Formula  Symmetry  Case  Theory  Remark  Result  experiment
SrNbO2Se  P4/mmm, tetragonal  -  GGA-PBEsol  -  calculated bandgap energy 0.00 eV  -
TiCu  R-3m, rhombohedral  -  LDA  -  calculated bandgap energy 0.00 eV  -
ScInO3  Cc, monoclinic  on the lattice of ScBiO3  GGA-PBEsol  doubtful  harmonic mean of the directional hole effective masses 1.620 m_0  -
Bi3Te2S  P-3m1  -1.6% biaxial strain in the (0001) plane  PBE+D3(BJ)  without LO-TO splitting  highest optical phonon frequency at Γ 217 cm^-1  -
PFeO3  P4mm, tetragonal  at 5 GPa  GGA-PBEsol  -  cell length a 3.335 Å; cell length c 4.840 Å; theoretical density 4.159 g/cc; average nearest-neighbour interatomic distance 1.838 Å; Fe-site bond length averaged over the 5 nearest neighbours 1.937 Å  -
FeCoAs2  Pmn21, orthorhombic  +2.4% biaxial strain in the (001) plane  GGA-PBEsol  doubtful  DOS near E_F (about ±0.2 eV) 0.404 states/eV per atom; strain energy per atom 14.89 meV atom⁻¹  -
ScAl3O6  Cm, monoclinic  +3.6% biaxial strain in the (100) plane  r²SCAN  -  atomic volume 10.6 Å^3/atom  -
Ta2WCN2  Amm2, orthorhombic  -  rev-vdW-DF2  -  atomic volume 11.3 Å^3/atom  -
fluorite TiO2  Fm-3m  -  GGA-PBE  -  atomic volume 9.4 Å^3/atom  TiO2 (P42/mnm): volume = 10.38 Å³/atom (diffraction)
Cu2O  Pn-3m, cubic  -  HSE06+D3(BJ)  -  calculated direct band gap 1.947 eV  band gap = 2.17 eV (cuprite, single crystal, 1.2 K, optical absorption)
Ta2W2Mo  Fmm2, orthorhombic  -2.4% uniaxial strain along [001], other dimensions held  GGA-PBEsol  -  DOS near E_F (about ±0.2 eV) 0.526 states/eV per atom; strain energy per atom 12.90 meV atom⁻¹; uniaxial normal stress (compression negative) -10.65 GPa  -
Hf2N2S  P63/mmc, hexagonal  -  PET-OMAD-S (machine-learned potential)  -  K_0 175 GPa  -
α-quartz SiO2  P3221  at 4.5 GPa  SevenNet-l3i5 (machine-learned potential)  -  atomic volume 12.0 Å^3/atom  SiO2 (P3221) at ambient pressure: volume = 12.56 Å³/atom (diffraction)
Ge5Si3  R3m, rhombohedral  +2.25% uniaxial strain along [0001]  GGA-PBEsol  -  atomic volume 21.9 Å^3/atom  -
BaHfNCl  R3m, rhombohedral  -  PW91  -  calculated direct band gap 0.165 eV  -
A15 Mo3Ga  -  -  r²SCAN  -  DOS near E_F (about ±0.2 eV) 0.433 states/eV per atom  -
AgBiF4  R-3m, rhombohedral  -  PBE+D3  -  atomic volume 16.2 Å^3/atom  -
TiSn3S8  R-3m  -  LDA  -  elastic stiffness coefficient c13 24.50 GPa; elastic stiffness coefficient c33 100.8 GPa; elastic stiffness coefficient c44 28.19 GPa; Poisson's ratio (Hill) 0.244; longitudinal sound velocity v_l (polycrystalline) 4.458 km s⁻¹; isotropic aggregate V_S 2.593 km s⁻¹  -
HgZn2STe2  P3m1  -  HSE  -  calculated bandgap energy 0.25 eV  -
hcp Sr  P63/mmc  -  r²SCAN  -  DOS near E_F (about ±0.2 eV) 1.332 states/eV per atom; Hill-averaged shear modulus G_H 6.63 GPa; E_VRH 16.81 GPa; energy relative to the face-centred cubic (fcc) structure 4.28 meV atom⁻¹; Poisson's ratio (Hill) 0.269; longitudinal sound velocity v_l (polycrystalline) 2.865 km s⁻¹  Sr (α (A1), Fm-3m): Young's modulus = 15.7 GPa (298 K), Poisson's ratio = 0.28 (298 K); Sr (α (Cu type, fcc), Fm-3m): longitudinal speed of sound = 2780 m/s, or 2.78 km/s; Sr (α (fcc), Fm-3m): shear modulus = 6.2 GPa
Ti2PbSnO6  R-3, rhombohedral  -  SevenNet-l3i5 (machine-learned potential)  -  K_0 79 GPa  -
BN  Fmm2  -3% uniaxial strain along [010]  r2SCAN+rVV10  -  atomic volume 8.6 Å^3/atom  unstrained BN (F-43m): volume = 5.91 Å³/atom (diffraction)
CsLaNi4As4  C2/m, monoclinic  -  rSCAN  -  DOS near E_F (about ±0.2 eV) 0.658 states/eV per atom  -
LuInGa2O6  P-3m1, trigonal  -  MACE-MPA-0 (machine-learned potential)  -  atomic volume 12.0 Å^3/atom  -
ZrHf5N6  C2/m, monoclinic  -  GGA-PBEsol  -  DOS near E_F (about ±0.4 eV) 0.294 states/eV per atom  -
YNb  Cm  -  GGA-PBE  -  cell length a 9.317 Å; b 6.008 Å; cell length c 6.043 Å; theoretical density 6.137 g/cc; average nearest-neighbour interatomic distance 2.903 Å; conventional-cell β 119.2 degrees  -
YInGaN3  Imm2  on the lattice of YInAlN3  GGA-PBE  -  calculated bandgap energy 0.90 eV  -
FeIrNi2  Fm-3m  -  GGA-PBE  doubtful  atomic volume 11.8 Å^3/atom  -
SnC  P63mc, hexagonal  -  SevenNet-l3i5 (machine-learned potential)  -  atomic volume 16.4 Å^3/atom  -
YRe2SiC  Cmcm, orthorhombic  +1.5% uniaxial strain along [001]  GGA-PBEsol  -  DOS near E_F (about ±0.2 eV) 0.472 states/eV per atom; strain energy per atom 2.422 meV atom⁻¹; uniaxial normal stress (compression negative) 3.490 GPa  -
La2YAl3O9  Cmmm, orthorhombic  -  GGA-PBE  -  harmonic mean of the directional hole effective masses 0.867 m_0  -
PbSi5C6  P3m1, trigonal  -  MACE-MPA-0 (machine-learned potential)  -  K_0 205 GPa  -